Calculated properties

## YSi2 (P6/mmm)
PBE results
average volume per atom: 19.2 A^3/atom
experimental value: volume = 17.53 Å³/atom (diffraction)

## Ta2AlC MAX phase (P63/mmc)
MS2 results
average volume per atom: 14.1 A^3/atom